- InBAsSb in Pmm2: r2SCAN average DOS within approximately ±0.2 eV of the Fermi level 0.436 states/eV per atom, mean Fermi velocity ⟨v_F⟩ 6.695 10⁵ m/s
- tetragonal CrTi3ZrN5 in I4mm, -2.4% biaxial strain in the (001) plane, other dimensions held: PBEsol average DOS within approximately ±0.2 eV of the Fermi level 0.346 states/eV per atom, spin polarization near E_F -12.90 %, largest local magnetic moment (spin contribution) 1.862 Bohr magnetons, strain-induced change in total energy 26.72 meV atom⁻¹, average in-plane normal stress (+ tensile, − compressive) -19.58 GPa
- cubic elemental tantalum (Ta) in Im-3m: LDA average DOS within approximately ±0.2 eV of the Fermi level 1.263 states/eV per atom, mean Fermi velocity ⟨v_F⟩ 6.406 10⁵ m/s
- orthorhombic LaMnSi2 in Cmcm, -2% biaxial strain in the (010) plane: PBEsol average DOS within approximately ±0.2 eV of the Fermi level 0.406 states/eV per atom, spin polarization near E_F -8.41 %, largest local magnetic moment (spin contribution) 1.789 Bohr magnetons, strain-induced change in total energy 10.63 meV atom⁻¹, average in-plane normal stress (+ tensile, − compressive) -4.892 GPa [expt.: unstrained LaMnSi2 (Cmcm): ordered moment = 2.07 μB (for Mn, 2 K, neutron powder diffraction)]
- RuCo in Pm-3m: PBEsol average DOS within approximately ±0.2 eV of the Fermi level 1.703 states/eV per atom, mean Fermi velocity ⟨v_F⟩ 3.143 10⁵ m/s, spin polarization near E_F -52.90 %, largest local magnetic moment (spin contribution) 1.287 Bohr magnetons, E − E(Cmmm) -68.93 meV atom⁻¹
- orthorhombic Fe4Ni in Fmmm, +2% biaxial strain in the (001) plane: r2SCAN average DOS within approximately ±0.2 eV of the Fermi level 0.727 states/eV per atom, spin polarization near E_F -65.46 %, largest local magnetic moment (spin contribution) 2.751 Bohr magnetons
- orthorhombic Pb3Ga5 in C222: LAK average DOS within approximately ±0.2 eV of the Fermi level 0.409 states/eV per atom
- hexagonal Be2Hf2AlSb in P-6m2, -0.8% biaxial strain in the (0001) plane: LDA average DOS within approximately ±0.2 eV of the Fermi level 0.150 states/eV per atom, strain-induced change in total energy 1.650 meV atom⁻¹, average in-plane normal stress (+ tensile, − compressive) -2.098 GPa
- orthorhombic Hg2ZnSe2Te in Immm, on the lattice of Cd2ZnSe2Te: LDA average DOS within approximately ±0.2 eV of the Fermi level 0.407 states/eV per atom
- rutile niobium(IV) oxide: PBEsol average DOS within approximately ±0.2 eV of the Fermi level 0.502 states/eV per atom
- monoclinic CoNi3Ge2Si2 in Pm, +1.5% biaxial strain in the (001) plane: AM05 average DOS within approximately ±0.2 eV of the Fermi level 0.301 states/eV per atom, strain-induced change in total energy 5.067 meV atom⁻¹, average in-plane normal stress (+ tensile, − compressive) 4.225 GPa
- trigonal HfZrSe2Te2 in P-3m1, +3% biaxial strain in the (0001) plane: r2SCAN+D3(BJ) average DOS within approximately ±0.2 eV of the Fermi level 0.183 states/eV per atom, strain-induced change in total energy 15.64 meV atom⁻¹, average in-plane normal stress (+ tensile, − compressive) 3.008 GPa
- GaAl in Cm, +2.25% shear strain between [001] and [010]: WC average DOS within approximately ±0.2 eV of the Fermi level 0.391 states/eV per atom, strain-induced change in total energy 0.762 meV atom⁻¹, σ_shear 0.560 GPa
- titanium(IV) selenide (TiSe2), free-standing 2D crystal, -1.5% biaxial strain in its plane: r2SCAN average DOS within approximately ±0.2 eV of the Fermi level 0.222 states/eV per atom, strain-induced change in total energy 5.853 meV atom⁻¹, mean normal membrane stress (tension positive) -1.443 N/m
- SnVGe2 in P-4m2: LDA average DOS within approximately ±0.2 eV of the Fermi level 0.792 states/eV per atom, spin polarization near E_F 62.41 %, largest local magnetic moment (spin contribution) 0.755 Bohr magnetons
- tetragonal ZrOSe in I-4m2, on the lattice of ZrOS: PBEsol average DOS within approximately ±0.2 eV of the Fermi level 0.081 states/eV per atom
- β-tin germanium in I41/amd: r2SCAN average DOS within approximately ±0.2 eV of the Fermi level 0.367 states/eV per atom, mean Fermi velocity ⟨v_F⟩ 14.25 10⁵ m/s
- monoclinic Co2Ni2GeSi3 in Pm, -1% uniaxial strain along [001]: PBEsol average DOS within approximately ±0.2 eV of the Fermi level 0.339 states/eV per atom, strain-induced change in total energy 0.602 meV atom⁻¹, uniaxial normal stress (compression negative) -1.630 GPa
- tetragonal Bi2Zn in I4/mmm: LDA average DOS within approximately ±0.2 eV of the Fermi level 0.564 states/eV per atom
- monoclinic Ti3Ge3S2O2 in C2: LAK average DOS within approximately ±0.2 eV of the Fermi level 0.578 states/eV per atom
- trigonal SrZn2CO in P3m1: PBE average DOS within approximately ±0.2 eV of the Fermi level 0.122 states/eV per atom
- orthorhombic YTi2CoH6 in Amm2: r2SCAN average DOS within approximately ±0.2 eV of the Fermi level 0.428 states/eV per atom
- tetragonal CoAgAl2 in P4/mmm, +2% uniaxial strain along [001]: PBEsol average DOS within approximately ±0.2 eV of the Fermi level 0.355 states/eV per atom, mean Fermi velocity ⟨v_F⟩ 5.825 10⁵ m/s, spin polarization near E_F 7.60 %, largest local magnetic moment (spin contribution) 0.475 Bohr magnetons
- monoclinic Nb2Mo2CN3 in P2/m: PBE average DOS within approximately ±0.2 eV of the Fermi level 0.280 states/eV per atom
- trigonal Sn3Si5 in P3m1: PW91 average DOS within approximately ±0.2 eV of the Fermi level 0.066 states/eV per atom
- hcp indium metal: RPBE average DOS within approximately ±0.2 eV of the Fermi level 0.497 states/eV per atom, mean Fermi velocity ⟨v_F⟩ 12.04 10⁵ m/s
- tetragonal RuCoAl2 in I4/mmm: PBEsol average DOS within approximately ±0.2 eV of the Fermi level 0.534 states/eV per atom
- CrN in P63/mmc: PBEsol average DOS within approximately ±0.2 eV of the Fermi level 0.715 states/eV per atom, mean Fermi velocity ⟨v_F⟩ 3.605 10⁵ m/s
- trigonal NbSn2S6 in P-3m1, at 6 GPa: rVV10 average DOS within approximately ±0.2 eV of the Fermi level 0.262 states/eV per atom
- PdNi2 in P-3m1: PBE average DOS within approximately ±0.2 eV of the Fermi level 1.672 states/eV per atom, mean Fermi velocity ⟨v_F⟩ 2.518 10⁵ m/s, spin polarization near E_F -77.00 %, largest local magnetic moment (spin contribution) 0.784 Bohr magnetons
- hexagonal MoReS4 in P-6m2: revPBE average DOS within approximately ±0.2 eV of the Fermi level 0.621 states/eV per atom
- monoclinic Pb5GeSi2 in Cm: r2SCAN+D3(BJ) average DOS within approximately ±0.2 eV of the Fermi level 0.158 states/eV per atom